First-principles data

[r2SCAN+rVV10] Ti4S6SeTe [P3m1]: density = 3.974 g/cm³, mean NN distance = 2.459 Å, a = 3.465 Å, c lattice constant = 23.73 Å, mean distance between the Ti site and its first-shell neighbors = 2.441 Å
[PBEsol+DMFT] gamma-titanium aluminide, shear strain of +4.5% between the [110] and [001] directions: max. long-lived d moment (PM state) = 0.301 μB, largest instantaneous d-shell magnetic moment = 1.662 μB, QP mass enhancement = 1.299
[PBEsol] Nb4WMo3 [I4/mmm], I4/mmm order with 50% unlike pairs: mean atomic volume = 16.3 Å3/atom
[HSE06] Ag8Ni [I4/mmm, no. 139]: calculated band gap Eg = 0.00 eV
[rVV10] 2H-tantalum disulfide [P63/mmc, no. 194]: DOS within ~0.2 eV of EF = 0.828 states/eV per atom
[MACE-MPA-0 (machine-learned potential)] Y2LuHf3Ir6 [Immm, no. 71]: mean atomic volume = 18.8 Å3/atom
[r²SCAN] Ni8FeCo [Cmmm, no. 65]: calculated band gap Eg = 0.00 eV
[LDA] GaFe [Pm-3m, no. 221]: mean atomic volume = 11.2 Å3/atom [measured: GaFe (R-3m): volume 13.33 Å³/atom (diffraction)]